compound, space group, system, theory, remark, calculated band gap Eg [eV], expt.
Ca3Sn, P63/m, "(10-10) surface, 12.4 Å film", DFT (r2SCAN), -, 0.00, -
La2Pd3Zn6, No. 189, "(10-10) slab, 13.2 Å film", hybrid DFT (HSE06), -, 0.00, -
BaMgCu2, No. 166, "(11-20) slab, 9.0 Å film", DFT (r2SCAN), -, 0.00, -
Pb2RuBiO6, -, "(001) film, about 8 Å thick (on the ordered crystal's own axes)", DFT (r2SCAN), not the ground state, 0.44, -
CaMgCu, Pbcm, "(100) surface, 5.7 Å film", HSEsol, -, 0.00, -
stishovite (SiO2), No. 136, -, DD-RSH-CAM, -, 9.65, "optical gap = 8.75 eV (single crystal, 290 K, optical absorption threshold)"
BeHgS2, No. 31, -, HISS, -, 2.48, -
Cs2Rb2OAt2, No. 139, "(100) slab, 5.7 Å film", r2SCAN+D4, -, 1.72, -